* cobalt tin antimonide (Co3Sn5Sb) [P2/m], 121Sb Mössbauer resonance: r2SCAN meta-GGA Sb Mössbauer isomer shift with respect to InSb -0.47 mm/s, Mössbauer quadrupole coupling of antimony -15.70 mm/s, electric field gradient Vzz at Sb 35.8 ×10²¹ V/m², EFG asymmetry (Sb) 0.78
* hafnium tungsten ruthenium boride (Hf2WRu5B2) [P4/mbm]: r2SCAN meta-GGA Re(ε) at 633 nm 21, ε″(633 nm) 38
* La4Au2O9 [Pbcn]: r2SCAN meta-GGA V/N 15.5 Å^3/atom; vs experiment: volume 15.46 Å³/atom (diffraction)
* ScFePd6 intermetallic [P4/mmm]: r2SCAN meta-GGA Sc 3d orbital occupancy per atom 1.7, centre of gravity of the occupied Sc 3d states with respect to the Fermi energy -2.61 eV, Fe 3d orbital occupancy per atom 6.3, centre of gravity of the occupied Fe 3d states with respect to the Fermi energy -4.05 eV, Pd 4d orbital occupancy per atom 9.3, centre of gravity of the occupied Pd 4d states with respect to the Fermi energy -2.81 eV